At the r²SCAN+rVV10 level, the (110) surface of thortveitite-type Mg2As2O7 (C2/m) (5.1 Å film) shows a calculated min. direct gap of 4.082 eV.
According to GLLB-SC, a rhombohedral ordered PbS<sub>0.5</sub>Se<sub>0.5</sub>(11-20) slab (No. 166) (d<sub>slab</sub> = 4.3 Å) has a calculated min. direct gap of 3.470 eV. Experiment gives bulk PbS0.5Se0.5 (alloy, Fm-3m) a band gap of 0.33 eV (300 K).
At the HSE06@PBE level, the (010) surface of Sn2Ge3S2Te3 (Cm) (6.2 Å film) shows a calculated min. direct gap of 0.719 eV.
According to PBE0@PBE, a cubic CsKSnCl<sub>6</sub>(110) slab (No. 216) (d<sub>slab</sub> = 14.9 Å) has a calculated min. direct gap of 4.757 eV.
At the HSE06@PBE level, the (11-20) surface of CsRbI2 (R-3m) (10.8 Å film) shows a calculated min. direct gap of 4.325 eV.
According to DFT (LDA), a cubic Na<sub>2</sub>S(110) slab (No. 225) (d<sub>slab</sub> = 6.8 Å) has a calculated min. direct gap of 2.183 eV.
At the DFT-PBE level, rhombohedral ordered Ga<sub>0.25</sub>Al<sub>0.75</sub>P<sub>0.25</sub>As<sub>0.75</sub> (No. 160) shows a calculated min. direct gap of 1.140 eV.
According to DFT (LDA), an isolated sheet of delta-GaSe (number of layers: 3) has a calculated min. direct gap of 1.171 eV. In the lab, GaSe (P63mc) shows a band gap of 3.5 eV (film, 1 layer, 77 K, scanning tunnelling spectroscopy).
At the DFT-HSE06 level, monoclinic TiGe<sub>2</sub>O<sub>6</sub> (No. 5) shows a calculated min. direct gap of 5.847 eV.
According to HSE06@PBE, a tetragonal ordered ZnSe<sub>0.2</sub>Te<sub>0.8</sub>(100) slab (No. 82) (d<sub>slab</sub> = 9.5 Å) has a calculated min. direct gap of 2.169 eV.
At the rSCAN level, rhombohedral ordered Ga<sub>0.5</sub>Al<sub>0.5</sub>P<sub>0.5</sub>Sb<sub>0.5</sub> (No. 160) shows a calculated min. direct gap of 0.805 eV.
At the DFT-r2SCAN level, a tetragonal CsHF<sub>2</sub>(100) slab (d<sub>slab</sub> = 15.3 Å) shows a calculated min. direct gap of 7.245 eV.
At the DFT-HSE06 level, a sheet of ZrSn3Se8 (P-3m1) (1 layer) shows a calculated min. direct gap of 0.953 eV.
According to PBE+D3(BJ), a (110)-oriented film of LiZnP (t ≈ 14 Å, outermost Li atoms replaced with Cu) has a calculated min. direct gap of 0.558 eV.
At the HSE06@PBE level, a scheelite-type AgReO<sub>4</sub>(001) slab (d<sub>slab</sub> = 11.3 Å) shows a calculated min. direct gap of 3.942 eV.
At the HSE06@PBE level, a rhombohedral ordered Cd<sub>0.5</sub>Zn<sub>0.5</sub>Se<sub>0.5</sub>Te<sub>0.5</sub>(11-20) slab (No. 160) (d<sub>slab</sub> = 8.6 Å) shows a calculated min. direct gap of 2.245 eV.